First-principles data

At the PBE+D4 level, Cd4ZnTe5 [Imm2, no. 44] shows a calculated band gap of 0.62 eV. Experimentally, Cd0.8Zn0.2Te (alloy, F-43m) has an optical gap of 1.57 eV (300 K, transmission cut-on energy, optical transmission). According to PET-OMat-S (machine-learned potential), AlCu [Pmmn, no. 59] has a cell volume per atom of 13.6 A^3/atom. As measured, AlCu (C2/m) has a volume of 14.03 Å³/atom (diffraction). According to DFT (PBE), a 2D sheet of WS2 (both in-plane lattice constants changed by +2%) has an E_strained − E_unstrained of 12.11 meV per atom and an average in-plane stress (tensile positive) of 3.268 N/m. At the DFT (PBE) level, Er4Mn7Si6 [Im-3m, no. 229] shows a cell volume per atom of 16.2 A^3/atom. At the PET-OMat-S (machine-learned potential) level, Ir3Ni3GeSi2 [P-6, no. 174] (biaxial ε_∥ = -2.25%, (0001) plane) shows an E_strained − E_unstrained of 9.694 meV per atom and an average in-plane stress (σ_xx + σ_yy)/2 (tensile > 0) of -5.681 GPa. According to revPBE, GaBP2 [P3m1] (-1% uniaxial strain along [0001]) has a cell volume per atom of 16.4 A^3/atom. At the DFT (PBE) level, HfC [P6_3mc, no. 186] shows a cell volume per atom of 15.7 A^3/atom. At the DFT (PBE) level, AuSn3 [P4/mmm, no. 123] (remark: doubtful) shows a density of states within about 0.2 eV of the Fermi energy of 0.572 states/eV per atom and an average Fermi velocity of 8.050 10⁵ m/s. According to PET-MAD-S 1.6 (machine-learned potential), Zn3O4 [Fd-3m, no. 227] (remark: without LO-TO splitting) has a highest optical phonon frequency at Γ of 610 cm⁻¹. At the DFT (PBEsol) level, Cs2ClBr [R-3m, no. 166] shows an E_f of -1.95 eV atom⁻¹. At the PW91 level, Au2HgInSn [P-6m2, no. 187] shows a density of states within about 0.2 eV of the Fermi energy of 0.382 states/eV per atom. According to r2SCAN meta-GGA, rutile SnO2 [P4_2/mnm, no. 136] (+2% biaxial strain in (110), no Poisson relaxation) (remark: without LO-TO splitting) has a highest optical phonon frequency at Γ of 722 cm⁻¹. Experimentally, unstrained SnO2 (rutile, P42/mnm) has a highest zone-centre phonon of 782 cm⁻¹ (single crystal, B2g). At the r2SCAN meta-GGA level, LiNiP2O7 [C2] (+1.6% biaxial strain in the (100) plane) shows a magnetic moment per atom of 0.09 Bohr magnetons per atom. According to DFT (PBEsol), InGaSb2 [P3m1, no. 156] (remark: doubtful) has a Hill-averaged shear modulus G_H of 23.54 GPa, a modulus of elasticity (Hill average) of 60.33 GPa, an elastic stiffness c11 of 78.70 GPa, an elastic stiffness c12 of 31.69 GPa, an elastic stiffness c13 of 24.11 GPa and an elastic stiffness c33 of 97.24 GPa. According to r2SCAN0, Y5InN6 [C2/m, no. 12] has a calculated band gap of 2.89 eV. At the PET-OMat-S (machine-learned potential) level, MnNiP2 [P-3m1, no. 164] shows a compression modulus of 148 GPa. According to DFT (PBEsol), VNbCN [R3m, no. 160] (in the unit cell of TaNbCN) has a bulk resistivity × MFP, basal plane of 8.335 10⁻¹⁶ Ω m² and a ρλ along the c-axis of 18.82 10⁻¹⁶ Ω m². According to DFT (PBE), W2MoO9 [Cmmm, no. 65] (uniaxially strained by -1% along [010]) has a cell volume per atom of 15.3 A^3/atom. At the DFT (PBE) level, YLuN2 [P4/mmm] shows a cell volume per atom of 14.2 A^3/atom. According to DFT (PBEsol), Li3Cu4NbO8 [C2/m, no. 12] (uniaxially strained by -1.2% along [001]) has a density of states within about 0.4 eV of the Fermi energy of 0.248 states/eV per atom, a DOS spin polarization near E_F of -0.15 %, a largest on-site spin moment of 0.532 μB, an E_strained − E_unstrained of 0.736 meV per atom and a uniaxial normal stress (compression negative) of -1.927 GPa. At the DFT (PBEsol) level, BeGeS3 [R3m, no. 160] (biaxial ε_∥ = -0.8%, (0001) plane) shows a calculated band gap of 0.57 eV. According to DFT-LDA, Hg4SnSeTe4 [R3m, no. 160] (remark: doubtful) has a density of states within about 0.2 eV of the Fermi energy of 0.349 states/eV per atom. At the r2SCAN meta-GGA level, Rb4NiCr2O6 [C2/m, no. 12] shows a magnetic moment per atom of 0.00 Bohr magnetons per atom. According to DFT (PBE), MgZnTe2 [P3m1, no. 156] has a lowest q = 0 optical phonon frequency ν_opt (minus sign if imaginary) of 39.80 cm⁻¹.